1. orthorhombic BiB3O6: r²SCAN electronic permittivity 4.15, ionic permittivity 15.9, refractive index 2.04, birefringence 0.056, reflectance below the gap 0.117, electronic polarisability 10.8 Å³ per formula unit [experimental value: BiB3O6 (C2): refractive index 1.7585 (single crystal, least principal value); BiB3O6 (monoclinic, C2): electronic permittivity 2.9 (single crystal, along b, 300 K, polarized IR reflectivity)]
2. SnLi2Se3 [Cc]: HSE06 electronic permittivity 5.04, refractive index 2.24, birefringence 0.112, reflectance below the gap 0.147, electronic polarisability 20.7 Å³ per formula unit
3. Nb2LaRb2O7Cl [P4/mmm]: r²SCAN electronic permittivity 3.71, ionic permittivity 54.7, refractive index 1.93, birefringence 0.166, reflectance below the gap 0.100, electronic polarisability 25.8 Å³ per formula unit
4. AgZnNi2F8 [C2/m]: r²SCAN+U and HSE06 electronic permittivity 2.71, ionic permittivity 3.41, refractive index 1.65, birefringence 0.139, reflectance below the gap 0.060, electronic polarisability 12.6 Å³ per formula unit
5. BiGeF5 [P1]: r²SCAN electronic permittivity 2.93, ionic permittivity 12.7, refractive index 1.71, birefringence 0.040, reflectance below the gap 0.069, electronic polarisability 10.5 Å³ per formula unit
6. RhMg2BiO6 [R3]: r²SCAN electronic permittivity 11.9, ionic permittivity 6.03, refractive index 3.45, birefringence 0.148, reflectance below the gap 0.303, electronic polarisability 21.1 Å³ per formula unit
7. YCsP2O7 [P21/c]: HSE06 electronic permittivity 2.45, refractive index 1.57, birefringence 0.009, reflectance below the gap 0.049, electronic polarisability 14.4 Å³ per formula unit
8. Cd4TeSeS2 [I-42m]: r²SCAN and r²SCAN+rVV10 electronic permittivity 6.34, ionic permittivity 3.47, refractive index 2.52, birefringence 0.006, reflectance below the gap 0.186, electronic polarisability 34.3 Å³ per formula unit